Calculated properties

Calculations on tetragonal Ru2GeHf (space group P4/mmm) with DFT-r2SCAN yield a V/N of 15.2 Å^3/atom.

With revPBE, we obtain for Mo (space group Im-3m) (+2% uniaxial strain along [111]) a V/N of 16.0 Å^3/atom. In the lab, unstrained Mo (Im-3m) shows a volume of 15.59 Å³/atom (diffraction).

Calculations on cubic Tl (space group Im-3m) with DFT-PBE yield a V/N of 31.5 Å^3/atom. As measured, Tl (Im-3m) has a volume of 29.25 Å³/atom (diffraction).

With PW91, we obtain for cubic BN (space group F-43m) (at a pressure of 16 GPa) a V/N of 5.7 Å^3/atom. Experimentally, BN (F-43m) at ambient pressure has a volume of 5.91 Å³/atom (diffraction).

With DFT-r2SCAN, we obtain for fluorite-type Ga2Pt (space group Fm-3m) a V/N of 17.4 Å^3/atom. In experiments on it, the volume is 17.21 Å³/atom (diffraction).

With GFN1-xTB (tight binding), we obtain for cubic Pt (space group Fm-3m) (+1.5% (001) biaxial strain) a V/N of 17.3 Å^3/atom. Experimentally, unstrained Pt (Fm-3m) has a volume of 15.09 Å³/atom (diffraction).

Calculations on zinc-blende ZnSe (space group F-43m) (-2% biaxial strain in the (111) plane) with Stillinger-Weber (force field) yield a V/N of 22.2 Å^3/atom. Experiment gives unstrained ZnSe (F-43m) a volume of 22.76 Å³/atom (diffraction).

With DFT-PBEsol, we obtain for tetragonal AlCuRh2 (space group P4/mmm) a V/N of 12.8 Å^3/atom.

Calculations on L12 Co3Ta (space group Pm-3m) with DFT-r2SCAN yield a V/N of 11.7 Å^3/atom. Experimentally, it has a volume of 12.36 Å³/atom (diffraction).

Calculations on 3C-SiC (space group F-43m) (at a pressure of 5 GPa) with Tersoff (force field) yield a V/N of 9.9 Å^3/atom. In the lab, SiC (F-43m) at ambient pressure shows a volume of 10.35 Å³/atom (diffraction).

Calculations on rhombohedral YKS2 (space group R-3m) with WC yield a V/N of 25.2 Å^3/atom. As measured, YKS2 (R-3m) has a volume of 25.54 Å³/atom (293 K, diffraction).

With rev-vdW-DF2, we obtain for LiBaF3 (space group Pm-3m) (at 8 GPa) a V/N of 11.7 Å^3/atom.